First-principles data

- orthorhombic Sc4SnGeN [Cmcm]: BEEF-vdW near-Fermi-level density of states (DOS, window half-width ≈ 0.4 eV) 0.678 states/eV per atom
- rhombohedral BaPbTa15O32 [R3]: DFT-HSE06 near-Fermi-level density of states (DOS, window half-width ≈ 0.4 eV) 0.109 states/eV per atom
- δ-Pd2Al3 [P-3m1], point defect W_Pd, on 1 of 18 sublattice sites: DFT-r2SCAN near-Fermi-level density of states (DOS, window half-width ≈ 0.4 eV) 0.308 states/eV per atom
- tetragonal RuCu4Ni4 [I4/mmm]: DFT-r2SCAN near-Fermi-level density of states (DOS, window half-width ≈ 0.4 eV) 0.845 states/eV per atom, spin polarisation in the vicinity of the Fermi level -57.48 %, G_VRH 74.04 GPa, E_Hill 197.4 GPa, elastic stiffness c11 327.7 GPa, elastic stiffness c12 102.7 GPa
- Fe2B [I4/mcm]: DFT-r2SCAN near-Fermi-level density of states (DOS, window half-width ≈ 0.4 eV) 0.488 states/eV per atom, spin polarisation in the vicinity of the Fermi level -34.09 %, maximum site-projected spin moment 2.318 Bohr magnetons; vs experiment: ordered moment 1.9 μB (tetragonal CuAl2-type, for Fe)
- BaScP2O8 [P-3m1], neutral H interstitial, 36-atom cell: DFT-r2SCAN near-Fermi-level density of states (DOS, window half-width ≈ 0.4 eV) 0.566 states/eV per atom
- orthorhombic ordered Hf2TiSi1.5Ge0.5 [Amm2]: DFT-HSE06 near-Fermi-level density of states (DOS, window half-width ≈ 0.4 eV) 0.559 states/eV per atom, enthalpy of mixing ΔH_mix from the P4/mbm end members Hf2TiSi2 and Hf2TiGe2 0.893 meV per atom
- orthorhombic Y3Ir2Pd [Cmmm], point defect Pd_Y× (8-fold site), 24-atom simulation cell: DFT (LDA) near-Fermi-level density of states (DOS, window half-width ≈ 0.4 eV) 0.476 states/eV per atom
- rhombohedral Sr2La2MgIn3 [R3m]: r²SCAN+SOC near-Fermi-level density of states (DOS, window half-width ≈ 0.4 eV) 0.657 states/eV per atom
- tetragonal LaMnNP [P4/nmm], point defect V_P×, 32-atom simulation cell: DFT-PBEsol near-Fermi-level density of states (DOS, window half-width ≈ 0.4 eV) 0.495 states/eV per atom, spin polarisation in the vicinity of the Fermi level -15.11 %, total magnetization of the cell 12.87 Bohr magnetons, maximum site-projected spin moment 1.871 Bohr magnetons
- monoclinic Li2IrI5Br [Cm]: HSE06+D3(BJ) (remark: doubtful: the cells may be in different spin or electronic states, so their differences needn't come from the stated change) near-Fermi-level density of states (DOS, window half-width ≈ 0.4 eV) 0.354 states/eV per atom, enthalpy of mixing ΔH_mix from the P-31m end members Li2IrBr6 and Li2IrI6 -1.250 meV per atom
- trigonal ordered SnS1.5Se0.25Te0.25 [P3m1], point defect Sb_Sn (site 4 of 4), on 1 of 16 sublattice sites: OFR2 near-Fermi-level density of states (DOS, window half-width ≈ 0.4 eV) 0.157 states/eV per atom